Computed values

When rhombohedral CuCrS2 (R3m, No. 160) is calculated with PBEsol, the volume is 15.7 Å³ per atom. Measurements on CuCrS2 (R3m) find a volume of 16.20 Å³/atom (4 K, diffraction).
When orthorhombic Mg3AsP (Cmme, No. 67) is calculated with SevenNet-0 (machine-learned potential), the elastic Debye temperature is 400.5 K.
When a nanosheet of orthorhombic ordered W0.5Mo0.5SeTe (Pmn21, No. 31) (1 layer thick) is calculated with PBE (remark: doubtful: it includes the strain energy of another functional's geometry), the formation energy is -0.28 eV per atom.
We ran PBEsol+D3 on monoclinic Ga5AlP6 (Cm, No. 8) and found that its calculated band gap is 1.43 eV.
When molybdenum replacing manganese (Mo_Mn) in rhombohedral MnGa4 (R-3m, No. 166) (1/6 substitution) is calculated with PBE, the density of states within about 0.4 eV of the Fermi level is 0.326 states/eV per atom, the spin polarisation near the Fermi level is 5.56 %, the net spin moment of the cell is 0.853 μB and the largest spin moment on one atom is 1.167 μB.
When a nanosheet of monoclinic MgP2TiS6 (C2, No. 5) (1 layer thick) is calculated with PBE+rVV10L (remark: not the ground state; doubtful: it includes the strain energy of another functional's geometry), the cleavage energy is 0.20 J/m².
When trigonal TiO2 (P3121, No. 152) is calculated with HSE06, the calculated smallest direct gap is 5.157 eV. Experimentally, TiO2 (anatase, I41/amd) has a smallest direct gap of 3.5 eV.
When HfMoPb2S4 (P-6m2) is calculated with PBEsol, the density of states within about 0.4 eV of the Fermi level is 0.477 states/eV per atom.
We ran HSE06+D3(BJ) on lead replacing indium (Pb_In) in monoclinic ordered In0.25Ga0.5Al0.25Sb (Pm, No. 6) (1/4 substitution) and found that its largest spin moment on one atom is 0.069 μB.
When the (010) face of orthorhombic Rb2Pd3Se4 (Fddd, No. 70) (d_slab = 8.3 Å) is calculated with PBEsol, the surface energy is 0.78 J/m².
We ran PBEsol on the (11-20) face of rhombohedral ordered Cd0.2Hg0.2Zn0.6S (R3m, No. 160) (d_slab = 7.8 Å) and found that its mean distance to the nearest neighbour is 2.314 Å, its distance between the film's outermost nuclei is 6.764 Å and its shortest distance between two atoms is 2.239 Å.
We ran PBE0@PBE on a nanosheet of ordered Si0.5Ge0.5As0.5P0.5 and found that its calculated band gap is 2.92 eV.